{"formula": "Pb4Fe2O7", "sg": "C2/m", "xc": "r2SCAN+U", "ΔEf [eV/atom]": -1.37}
{"formula": "LiNiVO4", "sg": "Imma", "xc": "r2SCAN+U", "anodic limit vs. Li [V]": 4.01, "reductive stability limit versus lithium metal [V]": 2.57, "Li capacity of the first oxidation step [mAh/g]": 148, "Li capacity of the first reduction step [mAh/g]": 106}
{"formula": "AgSrO2", "sg": "C2/m", "xc": "r2SCAN", "volume [Å3/atom]": 15.4}
{"formula": "SiO2", "sg": "I4/mcm", "xc": "HSE06", "calculated direct band gap [eV]": 7.32, "density ρ [g/cc]": 2.38, "decomposition energy (negative if stable) [meV/atom]": 442, "experiment": "SiO2 (P42/mnm): optical gap 8.75 eV (single crystal, 290 K, optical absorption threshold); SiO2 (amorphous): density 2.27 g/cm³ (300 K)"}